Calculated properties

Formula	Symmetry	System	Method	Remark	Result	experimental value
SrCaNI	R3m, No. 160	-	PET-MAD-S 1.6 (machine-learned potential)	-	formation energy -1.41 eV per atom	-
CuAlCl4	I-4	-	DSH	-	theoretical band gap 7.38 eV	CuAlCl4 (P-42c): optical gap = 4.3 eV (powder, diffuse reflectance edge)
rhombohedral molybdenum disulphide	-	-1% uniaxial strain parallel to [1-100]	rVV10	without LO-TO splitting	highest zone-center phonon 442 cm⁻¹	unstrained MoS2 (P63/mmc): highest zone-centre phonon = 470 cm⁻¹ (300 K, infrared reflectivity)
Mg3CdTeS3	R3m, No. 160	-	DFT-PBEsol	-	electron effective mass 0.23 electron masses	-
cobalt cadmium germanide (Co2Cd2Ge)	P-3m1, No. 164	-	SevenNet-0 (machine-learned potential)	-	elastic constant C44 30.20 GPa; Poisson's ratio (Hill average) 0.386; longitudinal speed of sound in a polycrystal 3.715 km/s; transverse speed of sound in a polycrystal 1.603 km/s; elastic Debye temperature 212.2 K	-
lutetium copper oxide (LuCuO2)	P63/mmc, No. 194	-	optB88-vdW	without LO-TO splitting	highest zone-center phonon 713 cm⁻¹	-
MgNbRuNi	F-43m	-	DFT (r2SCAN)	-	volume 14.6 Å³ per atom	-
cesium lithium lead fluoride (CsLiPbF6)	P312, No. 149	-	DFT (r2SCAN)	-	lowest optical phonon at the zone centre (negative if imaginary) 46.73 cm⁻¹; mean electronic relative permittivity 2.076; long-wavelength refractive index (mean over directions) 1.441; birefringence (extraordinary less ordinary index) -0.014	-
barium zinc aluminum germanide (BaZn2AlGe)	Imm2, No. 44	-	mBEEF	-	volume 22.1 Å³ per atom	-
Pb2AlTaO6	Fm-3m	-	DFT (LDA)	-	formation energy -2.67 eV per atom	-
B5N3P2	Imm2, No. 44	-	hybrid DFT (HSE06)	doubtful: it includes the strain energy of another functional's geometry	formation energy -0.54 eV per atom	-
calcium nitride (CaN6)	Fddd, No. 70	-	DFT (r2SCAN)	-	lowest optical phonon at the zone centre (negative if imaginary) 64.03 cm⁻¹; mean lattice thermal conductivity at 300 K 2.484 W/(m K); mean lattice thermal conductivity at 300 K with a single isotope of each element 2.486 W/(m K)	-